DFT results

SrAl6HfO12 [C2] (+0.75% biaxial strain in the (001) plane) was studied in HSE06@PBE, where its calculated band gap equals 5.1 eV.
tetragonal Sc3GaN4 (scandium gallium nitride) [P4/mmm] (under +2.4% shear between [100] and [001]) was studied in PBEsol (remark: doubtful: the gap is so narrow that the bands may be crossed or inverted), where its calculated lowest direct bandgap equals 0.096 eV.
double perovskite YNaCs2Cl6 was studied in HSE06@PBE, where its calculated lowest direct bandgap equals 6.655 eV.
monoclinic Al4PN3 [Cm] was studied in r2SCAN, where its cell volume per atom equals 13 A^3/atom.
hexagonal TaGe (tantalum germanide) [P63/mmc] was studied in PBE (remark: without LO-TO splitting), where its highest phonon wavenumber at q = 0 (without LO–TO splitting) equals 294 cm-1.
monoclinic AlCl3 (aluminum chloride) [C2/m] (under biaxial strain of -0.75% in the (001) plane) was studied in PBE+D3(BJ), where its ε_s equals 6.
trigonal Mg6S5Se [P3m1] was studied in PBEsol, where its lattice constant a equals 4.036 Å, its lattice parameter c equals 19.65 Å, its ρ_calc equals 2.307 g/cm^3 and its average nearest-neighbor distance equals 2.454 Å.
Within r2SCAN, monoclinic PdPtGeSi [Pm] (uniaxially strained by +1.6% along [100]) is found to have a longest Ge bond length in the first coordination shell of 2.954 Å and a mean ε_trans of -0.558 %.
Within SevenNet-0 (machine-learned potential), rhombohedral Zr3Ge3N8 [R-3m] is found to have an elastic stiffness c44 of 69.44 GPa.
Within LDA, Fe7Ni [C2/m] (+2% biaxial strain in the (001) plane, other dimensions held) is found to have a DOS near E_F (about ±0.2 eV) of 1.184 states/eV per atom, a spin polarization near E_F of 8.72 %, a largest local spin magnetic moment μ_spin of 2.087 μB, an E(ε) − E(0) of 13.25 meV/atom and a mean in-plane stress σ_∥ (positive = tensile) of 9.941 GPa.
Cd5BeS3Se3 [P3m1] was studied in MACE-MPA-0 (machine-learned potential), where its modulus of rigidity (Hill average) equals 14.95 GPa, its polycrystalline Young's modulus (Hill) equals 40.72 GPa, its elastic stiffness c11 equals 70.59 GPa, its elastic stiffness c12 equals 37.79 GPa, its elastic stiffness c13 equals 33.32 GPa and its elastic stiffness c33 equals 93.88 GPa.
tetragonal TaNbS5 (tantalum niobium sulfide) [I4mm] was studied in SevenNet-0 (machine-learned potential) (remark: without LO-TO splitting), where its highest phonon wavenumber at q = 0 (without LO–TO splitting) equals 514 cm-1.
Within rigid-ion Morse (force field), Ruddlesden-Popper Ba2SnO4 [I4/mmm] (+1.5% biaxial strain in the (001) plane) is found to have an E(ε) − E(0) of 4.656 meV/atom and a mean in-plane stress σ_∥ (positive = tensile) of 2.934 GPa.
Within PBEsol, hexagonal CrRuCN [P-6m2] (in the RuMoCN lattice) (remark: doubtful) is found to have an average nearest-neighbor distance of 2.101 Å and a ⟨d_NN⟩ (Cr site, 6-fold coordination) of 2.078 Å.
Within PBEsol, tetragonal In2GaAs3 (indium gallium arsenide) [I-4m2] (under biaxial strain of +1.2% in the (001) plane) is found to have a cell volume per atom of 27 A^3/atom.
AgTaO3 [R3c] was studied in PBEsol, where its cell volume per atom equals 12 A^3/atom. In the lab, it shows a volume of 12.10 Å³/atom (diffraction).